Computed values

Formula; Space group; Case; observed; Theory; Remark; Result
Y4Ga3AlN8; P-4; -; -; PET-MAD-S 1.6 (machine-learned potential); without LO-TO splitting; highest-frequency Γ mode without LO–TO splitting 715 cm-1
Ag3W4; Fmm2; -; -; r2SCAN; -; average DOS within approximately ±0.2 eV of the Fermi level 0.554 states/eV per atom
GeMg2O6Ti; R3; -; -; PBE; -; hole eff. mass (directional harmonic avg.) 1.621 m_e
MnNi5PdPt; Pmmm; -; -; PBE; -; calculated E_gap 0.00 eV
hexagonal close-packed Ni; -; +1.6% uniaxial strain along [1-100]; unstrained Ni (Fm-3m): volume = 10.94 Å³/atom (diffraction); MACE-MPA-0 (machine-learned potential); -; volume per atom 11.0 A^3/atom
AlTi; Pm-3m; on the lattice of ScAl; -; PBE; -; "average DOS within approximately ±0.2 eV of the Fermi level 1.443 states/eV per atom; average electron speed at the Fermi level 2.436 10⁵ m/s"
NbO6Pb2Zr; P4/mmm; +2.4% uniaxial strain along [100], other dimensions held; -; PBEsol; -; "average DOS within approximately ±0.2 eV of the Fermi level 0.413 states/eV per atom; energy difference ΔE with respect to the unstrained lattice 5.024 meV/atom; uniaxial stress (tension positive) 5.326 GPa"
Bi2Cl3P3Sb2; Cm; -; -; PBEsol; -; ΔE_f -0.06 eV atom⁻¹
AlGa2N3; P63mc; -; AlGa2N3 (alloy, P63mc): band gap = 4.09 eV (film, photoluminescence peak); HSE06; -; calculated smallest direct gap 3.857 eV
C2NbY; R-3m; -; -; r2SCAN+SOC; -; volume per atom 13.3 A^3/atom
ZrTiO4; P21/m; -; -; MACE-MPA-0+D3(BJ) (machine-learned potential); -; volume per atom 11.0 A^3/atom
ordered W0.5Mo0.5Se2; Pmmn; +1% uniaxial strain along [010]; -; MACE-MPA-0+D3(BJ) (machine-learned potential); -; "energy difference ΔE with respect to the unstrained lattice 0.423 meV/atom; uniaxial stress (tension positive) 0.649 GPa"
Pb2ZrHfSe6; Cm; -; -; r2SCANh; -; calculated smallest direct gap 2.214 eV
HfN8Si5; R-3m; -; -; GFN1-xTB (tight binding); without LO-TO splitting; highest-frequency Γ mode without LO–TO splitting 759 cm-1
O6Si2Zr; C222; -; -; SevenNet-0+D3(BJ) (machine-learned potential); -; volume per atom 17.5 A^3/atom
Al2Ga2InP5; R3m; +1.5% biaxial strain in the (11-20) plane; -; PET-MAD-S 1.6 (machine-learned potential); -; volume per atom 21.9 A^3/atom
GaInO3; Cm; -; -; PBEsol; -; "volumetric mass density 6.417 g cm⁻³; average nearest-neighbor distance 1.944 Å; unit-cell edge length a 12.52 Å; unit-cell parameter b 3.230 Å; c 6.026 Å; conventional unit-cell parameter β 98.97 degrees"
SiSe2; P-3m1; -; SiSe2 (Ibam): density = 3.65 g/cm³; rev-vdW-DF2; -; "volumetric mass density 4.758 g cm⁻³; average nearest-neighbor distance 2.485 Å; unit-cell edge length a 3.503 Å; c 6.110 Å; smallest separation between any silicon atom and another atom 2.485 Å"
HfO3Zn; R3c; -; -; PBE+U; doubtful; hole eff. mass (directional harmonic avg.) 1.880 m_e
C2Mo3N2Nb; P3m1; +1.2% biaxial strain in the (0001) plane; -; r2SCAN; -; "unit-cell edge length a 2.940 Å; c 11.36 Å; volumetric mass density 8.451 g cm⁻³; average nearest-neighbor distance 2.181 Å; shortest center-to-vertex distance in the Mo coordination polyhedron 2.152 Å; longest Mo bond length in the first coordination shell 2.266 Å"
Fe4CuNi2; R-3m; -; -; PET-OMat-S (machine-learned potential); without LO-TO splitting; highest-frequency Γ mode without LO–TO splitting 258 cm-1
ordered In0.75Ga0.25Se; Cmmm; -; -; PET-MAD-S 1.6 (machine-learned potential); -; volume per atom 24.6 A^3/atom
AuCo2LiO4; C2/m; -; -; PBEsol; -; hole eff. mass (directional harmonic avg.) 0.651 m_e
NbTaV; Imma; -1.5% biaxial strain in the (001) plane; -; PET-OMat-S (machine-learned potential); -; volume per atom 16.9 A^3/atom